Simulation summary

| Crystal | Symmetry | System | Method | Remark | Result | experiment |
|---|---|---|---|---|---|---|
| Mg2 S1 Se5 Zn4 | #1 | - | hybrid DFT (HSE06) | - | ρ_calc 4.317 g/cm³; average distance from each atom to its closest neighbor 2.442 angstrom; lattice parameter a 7.020 angstrom; cell parameter along the b axis 7.020 angstrom; unit cell dimension c 7.040 angstrom; ⟨d⟩ from the Zn site to its 4 NNs 2.463 angstrom | - |
| Al1 B1 Cu2 O4 | #82 | - | DFT (r2SCAN) | - | ρ_calc 5.034 g/cm³; average distance from each atom to its closest neighbor 1.677 angstrom; lattice parameter a 4.421 angstrom; unit cell dimension c 7.727 angstrom; ⟨d⟩ from the Cu site to its 4 NNs 2.113 angstrom | - |
| Ba3 Mn1 O6 Sb2 | #164 | at 6 gigapascals | DFT (r2SCAN) | - | lattice parameter a 5.735 angstrom; unit cell dimension c 6.857 angstrom; ρ_calc 6.857 g/cm³; average distance from each atom to its closest neighbor 2.212 angstrom; d_min(O–first shell) 2.022 angstrom; maximum first-shell O–neighbour separation r_max 2.106 angstrom | - |
| GaCoF6 | R-3 | - | DFT-PBEsol | without LO-TO splitting | highest optical phonon frequency at Γ 614 1/cm | - |
| ordered Ta₀.₂Nb₀.₈Ru | #10 | uniaxial [001] strain of +0.8% | PET-OMat-S (machine-learned potential) | - | volume per atom 16 Å³/atom | - |
| BaZrGeO5 | C2/c | - | MACE-MPA-0 (machine-learned potential) | - | lowest zone-center optical phonon frequency (negative if imaginary) 51.46 1/cm | - |
| Lu2 N3 O1 Ta1 | #71 | - | HISS | - | lowest zone-center optical phonon frequency (negative if imaginary) -242.7 1/cm | - |
| chalcopyrite zinc germanium arsenide | #122 | +3% (100) biaxial strain | SevenNet-0 (machine-learned potential) | - | volume per atom 24 Å³/atom | unstrained ZnGeAs2 (I-42d): volume 22.40 Å³/atom (diffraction) |